crystal  symmetry  system  expt.  functional  volume per atom [Å^3/atom]
In2GaAs3  Cc  -  -  PET-MAD-S 1.6 (machine-learned potential)  26.4
Y4PO4Cl  C2/m  -  -  SevenNet-l3i5 (machine-learned potential)  17.5
delafossite silver indium oxide  -  +0.5% isotropic strain within the (0001) plane  unstrained AgInO2 (R-3m): volume = 14.63 Å³/atom (diffraction)  PBEsol  14.7
beta-RuTa  -  -  volume = 16.19 Å³/atom (diffraction)  MACE-MPA-0 (machine-learned potential)  15.9
ordered Si0.5Ge0.25Sn0.25  P3m1  +3% isotropic strain within the (0001) plane  -  PBE  26.2
Fe5Co3Pt2  P4/mmm  -  -  PBEsol  12.0
Ir3Ni5Ge2Si6  Pm  -  -  PBE  13.6
SnWO5  I4mm  -  -  r²SCAN  18.6